Calculated properties

Task: estimate the PBEsol result for GaAl2P3 (space group I-4m2).
Answer: volume 20.4 Å³/atom

Task: estimate the WC result for rock-salt NaBr (space group #225) (biaxially strained by -1% in the (110) plane).
Answer: computed smallest direct gap 4.084 eV
Experimentally, unstrained NaBr (NaCl structure, Fm-3m) has a band gap of 7.5 eV.

Q: What does HSE06@PBE give for wurtzite ZnS (-0.5% uniaxial strain parallel to [0001])?
A: The computed band gap is 3.52 eV.
In experiments on unstrained ZnS (2H, P63mc), the band gap is 3.91 eV (2 K, gap at Gamma).

Task: estimate the SCAN result for InP (+1.5% uniaxial strain parallel to [001]).
Answer: volume 25.6 Å³/atom
When unstrained InP (F-43m) is measured, the volume is 25.41 Å³/atom (diffraction).